LiAlSn2O6 (R3); SevenNet-l3i5 (machine-learned potential) (remark: without LO-TO splitting); maximum zone-center phonon frequency (no LO-TO splitting) 671 cm^-1
LaTeCl (P4/nmm), -2.4% uniaxial strain along [110]; DFT-PBEsol (remark: without LO-TO splitting); maximum zone-center phonon frequency (no LO-TO splitting) 257 cm^-1
Ga3AlSb4 (P3m1, No. 156); DFT-PBEsol (remark: without LO-TO splitting); maximum zone-center phonon frequency (no LO-TO splitting) 319 cm^-1
zinc-blende AlAs (F-43m), -2.4% uniaxial strain along [001]; DFT-PBE (remark: without LO-TO splitting); maximum zone-center phonon frequency (no LO-TO splitting) 350 cm^-1; vs expt.: unstrained AlAs (zinc blende, F-43m): highest zone-centre phonon = 363 cm⁻¹ (Raman)